First-principles data

Calculations on K2Te in Fm-3m with r2SCAN meta-GGA yield a lattice constant a of 8.187 Å, a density of 2.491 g/cm³, a mean distance to the nearest neighbour of 3.545 Å, a shortest distance from K to its first shell of neighbours of 3.545 Å and a longest distance from K to its first shell of neighbours of 3.545 Å. Experimentally, it has a = 8.152 Å (diffraction) and a density of 2.52 g/cm³ (fluorite, pycnometric).
Calculations on rhombohedral Ga$_3$Eu$_{14}$As$_9$P$_3$ in R3 with PBE+U yield a lattice constant a of 12.82 Å and a lattice constant c of 16.99 Å.
Calculations on rhombohedral Al$_2$PAs in R3m with DFT (PBEsol) yield a lattice constant a of 3.941 Å, a lattice constant c of 19.32 Å, a density of 3.064 g/cm³, a mean distance to the nearest neighbour of 2.393 Å, a shortest distance from As to its first shell of neighbours of 2.433 Å and a longest distance from As to its first shell of neighbours of 2.456 Å.
Calculations on In2GaAlO6 in P-6m2 (+1.6% uniaxial strain along [0001]) with DFT (PBE) yield a lattice constant a of 3.314 Å, a lattice constant c of 12.32 Å, a density of 5.987 g/cm³, a mean distance to the nearest neighbour of 1.995 Å, a shortest distance from O to its first shell of neighbours of 1.910 Å and a longest distance from O to its first shell of neighbours of 2.212 Å.
With DFT (PBEsol), we obtain for SnGe3Te4 in R-3m (+1.6% biaxial strain in the (10-10) plane) a lattice constant a of 4.219 Å, a lattice constant c of 42.36 Å, a density of 6.377 g/cm³, a mean distance to the nearest neighbour of 2.991 Å, a shortest distance from Ge to its first shell of neighbours of 2.969 Å and a longest distance from Ge to its first shell of neighbours of 2.992 Å.
With r2SCAN meta-GGA, we obtain for tetragonal SnHfO$_4$ in P4/mmm (at a pressure of 8 GPa) a lattice constant a of 3.542 Å, a lattice constant c of 5.011 Å, a density of 9.540 g/cm³, a mean distance to the nearest neighbour of 2.168 Å, a shortest distance from Hf to its first shell of neighbours of 2.167 Å and a longest distance from Hf to its first shell of neighbours of 2.167 Å.
Calculations on rhombohedral OsIrLi$_2$O$_6$ in R$\bar{3}$ ((0001) biaxial strain, ε = -2%) with DFT (PBE) yield a lattice constant a of 5.025 Å, a lattice constant c of 13.54 Å, a density of 8.284 g/cm³, a mean distance to the nearest neighbour of 1.900 Å, a shortest distance from Os to its first shell of neighbours of 1.930 Å and a longest distance from Os to its first shell of neighbours of 1.930 Å.
Calculations on orthorhombic MoW$_3$S$_8$ in Imm2 ((010) biaxial strain, ε = -3%) with PBE+D3(BJ) yield a lattice constant a of 3.059 Å, a lattice constant b of 24.50 Å, a lattice constant c of 5.299 Å, a density of 7.561 g/cm³, a mean distance to the nearest neighbour of 2.387 Å and a shortest distance from Mo to its first shell of neighbours of 2.383 Å.
Calculations on trigonal Pt$_3$ZrSe$_5$Te$_3$ in P3m1 ((0001) biaxial strain, ε = +1%) with PBE+D3(BJ) yield a lattice constant a of 3.903 Å, a lattice constant c of 20.89 Å, a density of 8.765 g/cm³, a mean distance to the nearest neighbour of 2.638 Å, a shortest distance from Se to its first shell of neighbours of 2.554 Å and a longest distance from Se to its first shell of neighbours of 2.733 Å.
With DFT (PBEsol), we obtain for cubic NiTi$_2$ in Fd$\bar{3}$m (at a pressure of 6 GPa) (remark: doubtful: the cell may not be fully relaxed) a lattice constant a of 11.01 Å, a density of 6.148 g/cm³, a mean distance to the nearest neighbour of 2.476 Å, a shortest distance from Ni to its first shell of neighbours of 2.415 Å, a longest distance from Ni to its first shell of neighbours of 2.830 Å and a change in volume of -3.533 %. In the lab, NiTi2 (Fd-3m) at ambient pressure shows a = 11.319 Å (X-ray and neutron powder diffraction).
Calculations on orthorhombic silver(I) sulfide (Ag$_2$S) in Cmcm ((001) biaxial strain, ε = -1%) with DFT (PBEsol) yield a lattice constant a of 4.620 Å, a lattice constant b of 6.851 Å, a lattice constant c of 7.311 Å, a density of 7.113 g/cm³, a mean distance to the nearest neighbour of 2.415 Å and a shortest distance from Ag to its first shell of neighbours of 2.397 Å. Experimentally, unstrained Ag2S (P21/c) has a density of 7.32 g/cm³ (293 K).
With DFT (PBEsol), we obtain for orthorhombic GePbCSn in Pmm2 (at a pressure of 4.5 GPa) a lattice constant a of 4.071 Å, a lattice constant b of 3.677 Å, a lattice constant c of 5.821 Å, a density of 7.825 g/cm³, a mean distance to the nearest neighbour of 2.322 Å and a mean distance from the Pb site to its 2 nearest neighbours of 2.343 Å.